Calculated properties

* W3Mo (P4/mmm), neutral H interstitial, 32-atom cell: HSE06 electronic density of states near the Fermi level (within about 0.4 eV) 0.362 states/eV per atom
* Co4IrZr (F-43m): PBEsol+DMFT long-time d-shell moment in the paramagnet (maximum over sites) 0.665 μB, highest instantaneous on-site magnetic moment of the d electrons 1.561 μB
* HfBaSe3 (Cmcm): PBEsol V/N 28.6 Å^3/atom
* BiInSe3 (Pnma), (001) surface, 13.5 Å film: HSE06 computed band-gap energy 1.99 eV [experiment: BiInSe3 (alloy, R-3m): band gap 0.85 eV (film, optical)]
* B3NPAs (Cm), (010)-oriented surface, 4.4 Å thick layer: SG4 (remark: doubtful: it includes the strain energy of another functional's geometry) surface formation energy 0.92 J m-2
* Zn7Ru9Sb8 (Fm-3m), In on the Zn site (8-fold site), 1 out of 7: optB88-vdW electronic density of states near the Fermi level (within about 0.4 eV) 0.496 states/eV per atom
* ZnRu4V3 (R-3m), (11-20)-oriented surface, 8.4 Å thick layer: r²SCAN WF 4.84 eV
* fluorite-type NiSi2, Co on the Si site, 1 out of 32: LDA (remark: doubtful: it includes the strain energy of another functional's geometry) substitutional energy -0.66 eV
* Sb6STe8, isolated sheet: PBEsol (remark: doubtful) E_vac − E_VBM 5.16 eV
* Al3Co3Si (R-3m), neutral vacancy on the Si sublattice, 28-atom supercell, referenced to the pure elements: r²SCAN ΔE_f 2.89 eV
* NiCo2HfSi5 (P3m1), neutral N in an interstitial position, calculated in a cell of 36 atoms: MS0 electronic density of states near the Fermi level (within about 0.4 eV) 0.366 states/eV per atom
* Ni2Co5 (C2/m), (001)-oriented surface, 5.4 Å thick layer: vdW-DF2 (remark: doubtful: it includes the strain energy of another functional's geometry) surface formation energy 1.95 J m-2
* MoW6Ta (Cmmm), neutral vacancy on the Mo sublattice, 32-atom supercell, referenced to the pure elements: PET-OMAD-S (machine-learned potential) ΔE_f 3.98 eV
* Ti4CuBi2 (I4/mcm), (101) surface, 6.5 Å film: HSE06 computed band-gap energy 0.00 eV
* Al3Cu2CoZrSc2 (Amm2): PBEsol electronic density of states near the Fermi level (within about 0.2 eV) 0.974 states/eV per atom, arithmetic mean of the Voigt and Reuss shear moduli 42.33 GPa, Young's modulus (Voigt–Reuss–Hill average) 113.3 GPa, Poisson's ratio (Hill) 0.338, speed of sound (longitudinal, polycrystalline) 5.783 km/s, transverse elastic wave velocity in the polycrystal 2.861 km/s
* YNi3Zn2 (Cmmm), Ti substituting for Y, 1 in 6: HSE06 electronic density of states near the Fermi level (within about 0.4 eV) 0.450 states/eV per atom
* Ni2Si (Fm-3m), (111)-oriented surface, 15.2 Å thick layer: r2SCAN+rVV10 (remark: doubtful: it includes the strain energy of another functional's geometry) surface formation energy 1.79 J m-2
* AlZnLa (C2/m), (110)-oriented surface, 7.9 Å thick layer: HSE06 electronic density of states near the Fermi level (within about 0.2 eV) 0.585 states/eV per atom
* GaF3 (R-3c): HSE06 computed band-gap energy 7.51 eV [experiment: band gap 9.8 eV]
* Mn2TiO6 (P-31m), (10-10)-oriented surface, 4.1 Å thick layer: PBEsol+U (remark: not the ground state) largest atomic spin magnetic moment 3.279 μB
* ordered In1.5Ga1.5S4 (Imm2), neutral vacancy on the S sublattice (site 4 of 4), calculated in a cell of 28 atoms: PBEsol (remark: doubtful: the average over energy may be far from the value at the Fermi level itself, and can even change the other way) electronic density of states near the Fermi level (within about 0.4 eV) 0.211 states/eV per atom
* NiAuBaF6 (C2): MACE-MPA-0 (machine-learned potential) V/N 18.0 Å^3/atom
* CoMn3 (P4/mmm), Rh on the Co site, 1 out of 8: PBEsol (remark: doubtful) electronic density of states near the Fermi level (within about 0.4 eV) 1.065 states/eV per atom, spin polarisation in the vicinity of the Fermi level 54.56 %, net spin magnetization integrated over the cell 45.98 μB, largest atomic spin magnetic moment 2.504 μB
* AlCuNiCo (F-43m), (110)-oriented surface, 4.0 Å thick layer: PBEsol mean nearest-neighbour distance 2.418 angstrom, z_max − z_min of the slab's atomic positions 2.413 angstrom, smallest interatomic separation 2.414 angstrom